C5H3Br2HgI2N (C2/c): theory against experiment

Volume
- calculated, r2SCAN+rVV10: 19.89 Å³/atom
- measured: 20.76 Å³/atom (293 K, diffraction)